Simulation summary

* CuBiSe2 (Pmmn), +1.6% biaxial strain in the (010) plane: PBE+D3(BJ) (remark: doubtful) strain perpendicular to the (010) plane -1.833 %
* antifluorite Rb2Se, under biaxial strain of +2.4% in the (110) plane, other dimensions fixed: r2SCAN+D3(BJ)-ATM (remark: without LO-TO splitting) ω_max(Γ) 98 cm⁻¹
* L12 Pt3Fe (No. 221): SCAN (remark: not the ground state) net magnetization 1.2 μB/atom [measured: Fe0.25Pt0.75 (alloy, Fm-3m): saturation moment per atom = 0.94 μB (4.2 K, magnetization)]
* NbTi3O8 (Cm): MACE-MPA-0 (machine-learned potential) lowest zone-center optical phonon frequency (negative if imaginary) 70.00 cm⁻¹
* Hf2Zr3N5 (No. 12): optB88-vdW (remark: doubtful: it includes the strain energy of another functional's geometry) ΔHf -2.0 eV atom⁻¹
* PbMgSeTe (R3m): GGA-PBEsol mass density 6.753 g/cc, mean distance to the closest neighbouring atom 2.910 Å, cell length a 4.215 Å, c-axis length 21.01 Å, ⟨dNN⟩ (Mg site, 6-fold coordination) 2.883 Å
* BiTaO4 (No. 65): PBE0@PBE calculated band gap Eg 3.7 eV [measured: BiTaO4 (phase not stated): band gap = 2.6 eV]
* Sc2GaAlO6 (No. 187), biaxial ε∥ = -1%, (0001) plane: DFT-LDA atomic volume 10 Å3/atom
* SrO2 (No. 139): HSE06 hybrid DFT calculated direct band gap 4.763 eV
* HfTiCo3GeSi3 (No. 6): WC N(E) within ~0.2 eV of EF 0.689 states/eV per atom
* Cu3Au-type HfRh3: GGA-PBEsol lowest zone-center optical phonon frequency (negative if imaginary) 136.5 cm⁻¹
* Zr2Ti2VN5 (No. 166): GGA-PBEsol atomic volume 10 Å3/atom
* Ga2SeS, sheet, -1% biaxial strain in its plane: GGA-PBE (remark: doubtful) ionization potential 6.2 eV
* ZrSiO4 (C2), at 4 GPa: GGA-PBEsol (remark: doubtful) reciprocal of the direction-averaged inverse hole effective mass 2.892 m_e
* MnHfSi (No. 194): WC (remark: doubtful) atomic volume 15 Å3/atom
* simple cubic Bi, 0.5 GPa: GGA-PBE Fermi-level density of states 0.576 states/eV per atom, average Fermi velocity 16.58 10⁵ m/s, Voigt–Reuss–Hill shear modulus 16.93 GPa, Hill Young's modulus EH 45.46 GPa, elastic stiffness coefficient c11 124.4 GPa, elastic stiffness coefficient c12 10.13 GPa [measured: Bi (R-3m) at ambient pressure: shear modulus = 12 GPa (cast), Young's modulus = 31.7 GPa (298 K)]
* B1 SiC, +3.6% [111] uniaxial strain: PBE+D3(BJ) atomic volume 8 Å3/atom [measured: unstrained SiC (51-layer polytype, R3m): volume = 10.34 Å³/atom (diffraction)]
* B2 TiNi (No. 221): PET-OMat-S (machine-learned potential) atomic volume 14 Å3/atom [measured: TiNi (P21/m): volume = 13.64 Å³/atom (diffraction)]
* cubic SrF2: r2SCAN+D3(BJ) (remark: doubtful) lowest zone-center optical phonon frequency (negative if imaginary) 233.9 cm⁻¹
* YAg2Al3 (No. 191): PET-OMat-S (machine-learned potential) lowest zone-center optical phonon frequency (negative if imaginary) 67.48 cm⁻¹
* SrNiCr3O8 (R-3m): PBE+U net magnetization 0.6 μB/atom
* delta′-Ti2N (No. 141), 5 GPa: GGA-PBEsol atomic volume 12 Å3/atom [measured: Ti2N (I41/amd) at ambient pressure: volume = 12.58 Å³/atom (diffraction)]
* InAlN2 (No. 156), [1-100], [0001] shear strain component = +1.2%: HSE06@PBE calculated band gap Eg 1.2 eV [measured: Al0.5In0.5N (alloy, wurtzite, P63mc): optical gap = 2.56 eV (film, sputtered on sapphire, degenerate n-type 10^20-10^21 cm-3, Burstein-Moss shifted)]
* MnP-type CrP (No. 62), biaxial ε∥ = -4.5%, (100) plane: PET-OMat-S (machine-learned potential) E_strained − E_unstrained 53.64 meV per atom, average in-plane normal stress (+ tensile, − compressive) -16.71 GPa
* PtZnSn8 (No. 21): PET-OMat-S (machine-learned potential) ΔHf -0.1 eV atom⁻¹
* gray antimony (Sb), biaxial ε∥ = -2%, (0001) plane: PBE+D3 lowest zone-center optical phonon frequency (negative if imaginary) 113.8 cm⁻¹
* SnSiSSe3, sheet: revPBE (remark: doubtful) ionization potential 5.8 eV
* YAlN2 (No. 123), keeping the YScN2 lattice: GGA-PBEsol lowest zone-center optical phonon frequency (negative if imaginary) -323.1 cm⁻¹
* HfZrO4 (No. 166): r2SCAN meta-GGA atomic volume 11 Å3/atom
* TiSi2TaC4 (No. 156), under biaxial strain of +1.6% in the (11-20) plane, other dimensions fixed: PET-OMAD-S (machine-learned potential) E_strained − E_unstrained 8.718 meV per atom, average in-plane normal stress (+ tensile, − compressive) 7.017 GPa
* BaPbZr2O6 (Pmm2): HSE06@PBE calculated band gap Eg 4.9 eV
* Hf2SnSiO8 (No. 2), biaxial ε∥ = -1%, (010) plane: PET-OMat-S+D3(BJ) (machine-learned potential) atomic volume 11 Å3/atom